DFT results

[DFT (LDA)] monoclinic ordered Hf0.5Zr0.5O2 [Pc, #7]: calculated smallest direct gap = 4.084 eV
[DFT-PBEsol] hexagonal MoN2 [P6_422, #181]: highest zone-centre vibration of the computed cell = 1116 cm⁻¹
[vdW-DF2] trigonal Hg5MgS2Te4 [P3m1, #156]: energy of formation = -0.14 eV per atom
[TASK] cubic AuBa2P [Fm-3m, #225]: hole mass (harmonic mean over directions) = 0.313 m_e
[PBEsol+DMFT] 2H-BaNiO3 [P6_3/mmc, #194], (0001) in-plane biaxial strain of +1%: calculated band gap = 1.71 eV
[hybrid DFT (HSE06)] MgSc2O4 [Imma]: energy of formation = -3.42 eV per atom
[DFT (LDA)] rhombohedral Ga [R-3m, #166], P = 2 GPa: density of states within about 0.4 eV of the Fermi level = 0.259 states/eV per atom
[GW (G₀W₀@PBE)] hexagonal ClNSr2 [P6_3/mmc, #194]: calculated band gap = 2.94 eV
[DFT-PBEsol] RbNaZnF6 [P312], on the lattice of RbNaHgF6 (remark: doubtful: two programs disagree under PBEsol): density of states within about 0.2 eV of the Fermi level = 1.935 states/eV per atom
[DFT-PBEsol] tetragonal O8ScV2Y [I-4, #82]: mean electron mass = 2.08 electron masses
[BLYP] cubic K2O6RuTi [Fm-3m, #225]: energy of formation = -2.01 eV per atom
[DFT (r2SCAN)] zinc-blende Si0.5Ge0.5 [F-43m, #216], uniaxially strained by +2.4% along [001]: calculated smallest direct gap = 1.928 eV
[DFT-PBEsol] rhombohedral Ag3S3SeTa [R3m, #160]: lowest optical phonon at the zone centre (negative if imaginary) = 46.33 cm⁻¹, mean electronic relative permittivity = 5.255, mean lattice thermal conductivity at 300 K = 2.988 W/(m K), lattice thermal conductivity across the c axis at 300 K = 2.916 W/(m K), lattice thermal conductivity along the c axis at 300 K = 3.133 W/(m K), mean lattice thermal conductivity at 300 K with a single isotope of each element = 2.998 W/(m K)
[DFT-PBEsol] tetragonal BC3Mn8 [P422, #89]: bulk modulus = 358 GPa
[hybrid DFT (HSE06)] monoclinic K2NaSc3Se6 [Cm, #8]: calculated band gap = 2.39 eV
[rev-vdW-DF2] orthorhombic ordered Hf0.5Ti0.5PdW [Imm2, #44]: volume = 16.9 Å³ per atom
[MACE-MPA-0 (machine-learned potential)] Ga2AlB2Sb5 [Cm]: shear modulus (Hill average) = 26.03 GPa, Young's modulus (Hill average) = 68.37 GPa, Poisson's ratio (Hill average) = 0.313, Vickers hardness (empirical estimate) = 3.930 GPa, longitudinal speed of sound in a polycrystal = 4.218 km/s, transverse speed of sound in a polycrystal = 2.200 km/s
[DFT (LDA)] trigonal ReS3TeW [P3m1, #156], +3.38% shear, axes [0001] and [1-100]: calculated band gap = 0.00 eV
[DFT-PBEsol] tetragonal Ag2AsS4Zn [I-42m, #121], using the Cu2ZnAsS4 cell parameters: density of states within about 0.2 eV of the Fermi level = 0.274 states/eV per atom
[DFT-PBEsol] monoclinic Al4BGaP6 [Cm, #8]: hole mass (harmonic mean over directions) = 0.378 m_e, shear modulus (Hill average) = 50.83 GPa, Young's modulus (Hill average) = 128.9 GPa, Poisson's ratio (Hill average) = 0.268, Vickers hardness (empirical estimate) = 7.675 GPa
[hybrid DFT (HSE06)] monoclinic MgN2Si [Cm, #8]: calculated band gap = 3.78 eV [lab value: MgN2Si (wurtzite-type superstructure, orthorhombic, Pna21): band gap 5.6 eV (powder, X-ray absorption and emission spectroscopy)]
[DFT (LDA)] rhombohedral O2W [R3m, #160] (remark: without LO-TO splitting): top optical phonon = 736 cm⁻¹
[WC] tetragonal CaY3 [P4/mmm, #123]: density of states within about 0.2 eV of the Fermi level = 1.632 states/eV per atom, mean Fermi velocity = 2.095 10⁵ m/s, energy relative to the P-6m2 structure = 20.64 meV/atom
[DFT (r2SCAN)] rutile GeO2 [P4_2/mnm, #136], uniaxially strained by -2% along [001]: energy relative to the unstrained cell = 5.794 meV/atom, uniaxial stress, positive in tension = -9.774 GPa